BaC4O4 (I4/mcm) was studied in r²SCAN+rVV10, where its volume equals 13.7 Å³/atom. In the lab, BaC4O4 (I4/mcm) shows a volume of 13.94 Å³/atom (diffraction). Within DFT-r2SCAN, TlMnTeO6 (No. 149) is found to have a volume of 13.0 Å³/atom.